We ran rev-vdW-DF2 on a nanosheet of 4Hc-tantalum(IV) selenide (N = 3 layers) and found that its work function is 5.58 eV. As measured, TaSe2 (P63/mmc) has a work function of 5.5 eV (film, 4 layers, in-situ ultraviolet photoemission). When RuIr$_2$NiAl$_4$ in #166 is calculated with r²SCAN (remark: doubtful: it includes the strain energy of another functional's geometry), the formation energy is -0.91 eV per atom. We ran PBE on BaSrZrRuO$_6$ in #216 and found that its net magnetic moment is 0.20 μB per atom. We ran PET-OMat-S (machine-learned potential) on Be2YTaSi2 in P-3m1 and found that its formation energy is -0.52 eV per atom. When the (010) surface of NaO2 in Pnnm (5.6 Å film) is calculated with r²SCAN, the density of states within about 0.2 eV of the Fermi level is 1.030 states/eV per atom. When substitutional Ga on the Si site (4-fold site) in Si$_2$CGe in #31 (sublattice concentration 1/16) is calculated with PBE+D3(BJ), the density of states within about 0.4 eV of the Fermi level is 0.155 states/eV per atom. When the (001) surface of ZrOSe in P213 (5.8 Å film) is calculated with PBEsol, the ionization potential is 5.27 eV. When substitutional Sb on the Se site (site 1 of 2) in Al$_2$Se$_2$ClBr in #25 (6.25% Sb-doped, at a (001) biaxial strain of -1.2% (ordered structure's axes)) is calculated with PBE+D3(BJ), the computed widest gap near the Fermi level is 0.514 eV and the computed gap between filled and empty levels is 0.000 eV. We ran r²SCAN on substitutional Cd on the Ga site in Li$_2$AuGa in #216 (sublattice concentration 1/8) and found that its lattice constant a is 6.199 Å, its mean distance from the doped site to its 8 nearest neighbours is 2.786 Å and its change in volume per atom is 1.802 %. We ran r²SCAN on Y$_3$InN$_4$ in #166 and found that its computed widest gap near the Fermi level is 1.329 eV and its computed gap between filled and empty levels is 1.329 eV. When the (010) Sc$_2$TiSiO$_7$ surface in #8 (t$_{film}$ = 4.3 Å) is calculated with PBE, the computed smallest direct gap is 3.150 eV. When the (100) CoNiGeSi surface in #4 (t$_{film}$ = 13.7 Å) is calculated with WC, the computed band gap is 0.00 eV. We ran PBE on Ru$_3$Cu in #187 and found that its elastic Debye temperature is 463.1 K. When a nanosheet of CdCl$_2$ (cadmium dichloride) in #166 (N = 5 layers) is calculated with LDA, the electron affinity is 4.87 eV. When B substituting for C (site 2 of 2) in 4H-SiC in P63mc (1 in 16) is calculated with LDA, the computed widest gap near the Fermi level is 1.478 eV and the computed gap between filled and empty levels is 0.000 eV. As measured, undoped SiC (4H, P63mc) has a band gap of 3.2 eV (indirect). When the (010) α-stannous sulfide surface in #62 (t$_{film}$ = 4.0 Å) is calculated with PBEsol, the electron affinity is 3.97 eV. Measurements on SnS (Pnma) find an electron affinity of 3.65 eV (single crystal, 300 K, XPS and IPES).